Simulation summary

When copper monoxide (CuO) (space group P3121) is calculated with r2SCAN+U, the V/N is 10 Å³ per atom. When CuO (C2/c) is measured, the volume is 10.13 Å³/atom (diffraction).
We ran DFT (r2SCAN) on Hf6CrMn3Ga2N2 (space group Ima2) and found that its V/N is 16 Å³ per atom.
We ran DFT (r2SCAN) on CsRuO4(O2)Cl (space group P1) and found that its V/N is 20 Å³ per atom.
When Cu4Bi2O (space group Amm2) is calculated with r2SCAN+rVV10, the V/N is 17 Å³ per atom.
We ran DFT (r2SCAN) on LuHfCo4 (space group F-43m) and found that its V/N is 14 Å³ per atom.
When SrGaSn5 (space group R-3m) is calculated with DFT (r2SCAN), the V/N is 33 Å³ per atom.
When (H3O)LiSO4 (space group Pna21) is calculated with DFT (r2SCAN), the V/N is 10 Å³ per atom.
We ran DFT (r2SCAN) on Cs3Mn2Se4 (space group C2/c) and found that its V/N is 36 Å³ per atom.
When Sc4Mg3Ag3 (space group P4mm) is calculated with DFT (r2SCAN), the V/N is 21 Å³ per atom.
We ran DFT (r2SCAN) on SrTaSO7 (space group C2/m) and found that its V/N is 13 Å³ per atom.
We ran r2SCAN+rVV10 on Co2GaTaS6 (space group P3m1) and found that its V/N is 17 Å³ per atom.
When Cu3MgGe2O8 (space group P43212) is calculated with r2SCAN+U, the V/N is 10 Å³ per atom.
When MoSe4 (space group P21) is calculated with r2SCAN+rVV10, the V/N is 27 Å³ per atom.
When columbite titanium(IV) oxide is calculated with DFT (r2SCAN), the V/N is 10 Å³ per atom. When TiO2 (P42/mnm) is measured, the volume is 10.39 Å³/atom (diffraction).
When In2NbO3 (space group P2) is calculated with DFT (r2SCAN), the V/N is 16 Å³ per atom.
When Ca3CTe (space group C2/m) is calculated with DFT (r2SCAN), the V/N is 32 Å³ per atom.
When CuTe2Cl (space group P21/c) is calculated with optB86b-vdW, the V/N is 27 Å³ per atom. Measurements on it find a volume of 27.39 Å³/atom (diffraction).
When MoCrAl4 (space group Pmmm) (non-spin-polarized) is calculated with DFT (r2SCAN), the V/N is 14 Å³ per atom.
We ran DFT (r2SCAN) on CuAuS (space group Cmcm) and found that its V/N is 19 Å³ per atom.
When LaYSiS5 (space group P21/c) is calculated with r2SCAN+rVV10, the V/N is 22 Å³ per atom.
We ran DFT (r2SCAN) on Hf4PtSi5 (space group P21/m) and found that its V/N is 17 Å³ per atom.
When KFeO2 (space group Pbca) is calculated with r2SCAN+U, the V/N is 16 Å³ per atom. Experimentally, it has a volume of 15.55 Å³/atom (diffraction).
When LiMn2Pd3 (space group Pmma) is calculated with DFT (r2SCAN), the V/N is 14 Å³ per atom.
When In2Ge2O7 (space group Fd-3m) is calculated with DFT (r2SCAN), the V/N is 10 Å³ per atom. Measurements on In2Ge2O7 (C2/m) find a volume of 12.73 Å³/atom (300 K, diffraction).